Simulation summary

When ZnSc₂Se₄ spinel is calculated with r2SCAN+rVV10, the mass density is 4.76 g/cm3, the energy relative to the most stable decomposition products is 14 meV/atom and the cohesive energy per atom is 4.62 eV per atom. We ran r2SCAN+U on SrCu₃O₄ (Pm3̄n, no. 223) and found that its magnetization M is 0.0 μ_B/atom. When HfMnAs (Pnma, no. 62) is calculated with r2SCAN+DMFT at 600 K with a fixed double counting, the relative change in resistivity for a tenfold reduction in the assumed scattering rate is 1 %, the DMFT power factor in the paramagnetic state at 600 K is 0.1 μW/(cm K²) and the electronic thermal conductivity κe in the paramagnetic state at 600 K from DMFT is 6.5 W/(m·K). Experiment gives SrSnO3 (Pnma) a volume of 13.07 Å³/atom (diffraction). We ran HSE06 on orthorhombic strontium stannate (Pnma, no. 62) and found that its volume is 13 A^3/atom. We ran r2SCAN on CuGaSnS₄ (I4̄, no. 82) and found that its mass density is 4.10 g/cm3, its energy relative to the most stable decomposition products is 32 meV/atom and its cohesive energy per atom is 3.70 eV per atom. When Mn₅O₈ (C2/m, no. 12) is calculated with r2SCAN+rVV10, the B0 is 167 GPa. When CuNpSe2 (P21/c) is measured, the volume is 21.90 Å³/atom (100 K, diffraction). When CuNpSe2 (P21/c) is calculated with r2SCAN, the volume is 22 A^3/atom. We ran r2SCAN on ScAsTe (Pnma) and found that its lattice thermal conductivity along the most conductive direction at room temperature (BTE, r2SCAN) is 5.76 W/(m·K) and its r2SCAN isotope effect P = (κ_pure − κ_nat)/κ_nat on the lattice thermal conductivity at room temperature is 1.2 %. As measured, MgGeO3 (phase not stated) has a refractive index of 1.759 (at 589 nm, greatest principal value). We ran r2SCAN, of the electrons alone, at long wavelengths on ilmenite-type magnesium metagermanate (R3̄, no. 148) and found that its birefringence magnitude is 0.081 and its n is 1.838. We ran r2SCAN+U on the (21̄1̄3) face of CuFeO₃ (R3̄, no. 148) (remark: perhaps lowered by a distortion) and found that its γ_surf is 1.5 J/m^2. We ran r2SCAN on lutetium carbodiimide (R3̄c, no. 167) and found that its mass density is 4.63 g/cm3, its energy relative to the most stable decomposition products is -161 meV/atom and its cohesive energy per atom is 6.37 eV per atom. When Cu₂MgGeSe₄ (I4̄, no. 82) is calculated with r2SCAN, the formation energy from the elements is -0.6 eV per atom.